diopside (CaMgSi2O6) (C2/c): calculated and measured properties

Highest zone-center phonon (calculated without LO-TO splitting): calculated: DFT-r2SCAN 1069 cm⁻¹; DFT-HSE06 1073 cm⁻¹; DFT (LDA) 1063 cm⁻¹; DFT-PBEsol 1044 cm⁻¹ | expt.: 1074 cm⁻¹ (powder, FTIR absorption peak)
Transverse speed of sound: calculated: r2SCAN, from the elastic constants 4.74 km/s; DFT-r2SCAN 4.74 km/s | expt.: 4390 m/s, or 4.39 km/s (diopside, isotropic average, natural mineral); 4.44 km/s (diopside); 4380 m/s, or 4.38 km/s (diopside, isotropic Voigt-Reuss-Hill average from single-crystal elastic constants)
Static dielectric constant: calculated: r2SCANh 7.89; revPBE 9.07; PBE0 8.11; r2SCAN+rVV10 7.95; BLYP 8.87; DFT-HSE06 8.1; r2SCAN0 7.7; DFT-r2SCAN 8.056; DFT (LDA) 8.223; RPBE 9.15; B3LYP 8.24; DFT-PBE 8.84; DFT-PBEsol 8.595; r2SCAN+D3 7.93 | expt.: 8.6 (diopside); 7.16 (diopside, 60 Hz, 250 mesh powder in liquid, powder in dielectric liquid)
Mean speed of sound: calculated: DFT-r2SCAN 5.22 km/s | expt.: 4.989 km/s (measured elastic constants)
Lattice thermal conductivity at 300 K: calculated: Boltzmann equation in r2SCAN 7.74 W/(m K); Slack's formula on r2SCAN's elastic constants 11.6 W/(m K); DFT-r2SCAN 7.7 W/(m K) | expt.: 5.02 W/(m K) (thermal conductivity, diopside, polycrystal, 298 K, average over crystal orientations); 4.933 W/(m K) (thermal conductivity, diopside); 4.95 W/(m K) (thermal conductivity, diopside, 298 K); 6.65 W/(m K) (thermal conductivity, 300 K)
Density: calculated: r2SCAN+rVV10 3.31 g/cm³; r2SCAN+U 3.27 g/cm³; HSEsol 3.33 g/cm³; DFT-HSE06 3.25 g/cm³; DFT-r2SCAN 3.27 g/cm³; DFT (LDA) 3.38 g/cm³; DFT-PBE 3.15 g/cm³ | expt.: 3.3 g/cm³ (diopside, monoclinic); 3.275 g/cm³ (diopside, 298 K)